{"formula": "orthorhombic Sn2Cu2Ba3Se8", "sg": "#43", "xc": "hybrid DFT (HSE06)", "volume per atom [A^3/atom]": 29.4}
{"formula": "tetragonal Ti2Be2Ba4NaB6O18Cl3", "sg": "#102", "xc": "DFT-PBEsol", "volume per atom [A^3/atom]": 14.3}
{"formula": "orthorhombic calcium monocarbide", "sg": "#71", "xc": "DFT (r2SCAN)", "volume per atom [A^3/atom]": 17.4}
{"formula": "hexagonal chromium dinitride", "sg": "#187", "xc": "DFT (r2SCAN)", "volume per atom [A^3/atom]": 7.8}
{"formula": "tetragonal MnMgS2", "sg": "#115", "xc": "DFT (r2SCAN)", "volume per atom [A^3/atom]": 22.0}
{"formula": "tetragonal LaCaLi5Te2", "sg": "#129", "xc": "DFT (r2SCAN)", "volume per atom [A^3/atom]": 26.3}
{"formula": "LuBeCrO4", "sg": "Pnma", "xc": "DFT (r2SCAN)", "volume per atom [A^3/atom]": 10.4}
{"formula": "rhombohedral Ta3BiS6", "sg": "#167", "xc": "hybrid DFT (HSE06)", "volume per atom [A^3/atom]": 20.5}
{"formula": "trigonal Pb3AsF3", "sg": "#156", "xc": "rev-vdW-DF2", "volume per atom [A^3/atom]": 22.7}
{"formula": "pyrochlore samarium pyrogermanate", "xc": "DFT (r2SCAN)", "volume per atom [A^3/atom]": 11.6}
{"formula": "trigonal Ti3C2H", "sg": "#164", "xc": "DFT (r2SCAN)", "volume per atom [A^3/atom]": 10.1}
{"formula": "SrAgTeF", "sg": "P4/nmm", "xc": "DFT (r2SCAN)", "volume per atom [A^3/atom]": 22.8}
{"formula": "NO2F", "sg": "Fdd2", "xc": "r2SCAN+rVV10", "volume per atom [A^3/atom]": 13.4}
{"formula": "tetragonal ZnNb2Zr3", "sg": "#99", "xc": "DFT (r2SCAN)", "volume per atom [A^3/atom]": 20.0}
{"formula": "trigonal Mg3GeTe", "sg": "#156", "xc": "r2SCAN+rVV10", "volume per atom [A^3/atom]": 24.8}
{"formula": "hexagonal OsRuRe6", "sg": "#187", "xc": "hybrid DFT (HSE06)", "volume per atom [A^3/atom]": 14.3}
{"formula": "orthorhombic GaZnMoTa2", "sg": "#65", "xc": "r2SCAN+rVV10", "volume per atom [A^3/atom]": 15.7}
{"formula": "orthorhombic Zn2MgSrO4", "sg": "#31", "xc": "DFT (r2SCAN)", "volume per atom [A^3/atom]": 13.6}
{"formula": "spinel cadmium gallate", "xc": "DFT (r2SCAN)", "volume per atom [A^3/atom]": 11.4}
{"formula": "tetragonal Co2MgB2", "sg": "#139", "xc": "DFT (r2SCAN)", "volume per atom [A^3/atom]": 9.6}
{"formula": "rhombohedral SnNa2SbI", "sg": "#160", "xc": "HSE06+D3", "volume per atom [A^3/atom]": 29.8}
{"formula": "tetragonal Zn2Ge5N8", "sg": "#111", "xc": "DFT (r2SCAN)", "volume per atom [A^3/atom]": 11.5}
{"formula": "GaB4O6N", "sg": "F-43m", "case": "no spin", "xc": "r2SCAN+U", "volume per atom [A^3/atom]": 7.8}
{"formula": "tetragonal GaSi2P", "sg": "#122", "xc": "DFT (r2SCAN)", "volume per atom [A^3/atom]": 20.0}
{"formula": "orthorhombic ScCuPbS3", "sg": "#63", "xc": "DFT (r2SCAN)", "volume per atom [A^3/atom]": 19.9}
{"formula": "orthorhombic BeSiS3", "sg": "#36", "xc": "HSE06+D3", "volume per atom [A^3/atom]": 17.3}
{"formula": "orthorhombic Y3N2F2", "sg": "#63", "xc": "r2SCAN+D4", "volume per atom [A^3/atom]": 15.1}
{"formula": "monoclinic CoGe", "sg": "C2/m", "xc": "DFT (r2SCAN)", "volume per atom [A^3/atom]": 13.0}
{"formula": "trigonal Zn2SrSb2", "sg": "#164", "measured": "volume 27.06 Å³/atom (diffraction)", "xc": "DFT (r2SCAN)", "volume per atom [A^3/atom]": 27.2}
{"formula": "tetragonal Pb4BaO5", "sg": "#85", "xc": "HSEsol", "volume per atom [A^3/atom]": 21.4}
{"formula": "cubic TaTiAuBaO6", "sg": "#216", "xc": "hybrid DFT (HSE06)", "volume per atom [A^3/atom]": 12.5}
{"formula": "L-antimony(III) oxyfluoride", "measured": "volume 16.62 Å³/atom (diffraction)", "xc": "DFT (r2SCAN)", "volume per atom [A^3/atom]": 16.9}